Computed values

PBEsol gives orthorhombic CoFe$_{2}$Pt in No. 47 (at the lattice parameters of Fe$_{2}$CoCu) a theoretical band gap of 0.00 eV.

r2SCAN+rVV10 gives orthorhombic Ge$_{2}$O$_{6}$TiZr in No. 38 a theoretical band gap of 1.84 eV.

Measurements on La2O6TiZn (P21/c) find a band gap of 3.9 eV (powder, diffuse reflectance). LDA (VWN) predicts that rhombohedral La$_{2}$O$_{6}$TiZn in No. 148 has a theoretical band gap of 3.00 eV.

LDA gives HgBe3S3Se in P3m1 a theoretical band gap of 1.04 eV.

optB88-vdW gives tetragonal Ca$_{2}$GaO$_{6}$Sb in No. 123 a theoretical band gap of 1.00 eV.

In experiments on unstrained O5Ta2 (phase not stated), the band gap is 3.9 eV. HSE06@PBE gives orthorhombic O$_{5}$Ta$_{2}$ in No. 65 ((100) biaxial strain, ε = -1%) a theoretical band gap of 3.97 eV.

vdW-DF-C09 predicts that monoclinic GeSi$_{7}$Ti$_{8}$ in No. 10 (+2.4% strain along the [100] axis, no transverse cell relaxation) has a theoretical band gap of 0.00 eV.

PW91 predicts that orthorhombic Nb$_{2}$SSi in No. 44 has a theoretical band gap of 0.00 eV.

HSE06@PBE gives Mg2LaTaO6 in C2/m a theoretical band gap of 4.76 eV.

r2SCAN gives monoclinic N$_{5}$Nb$_{4}$Ta in No. 12 (at 10 GPa) a theoretical band gap of 0.00 eV.

r2SCAN gives monoclinic Ge$_{3}$O$_{8}$Ti in No. 12 ((010) biaxial strain, ε = -1%) a theoretical band gap of 2.24 eV.

Measurements on unstrained HfO4Si (amorphous) find a band gap of 6.0 eV. HSE06@PBE predicts that cubic HfO$_{4}$Si in No. 216 ((001) biaxial strain, ε = -1%) has a theoretical band gap of 6.37 eV.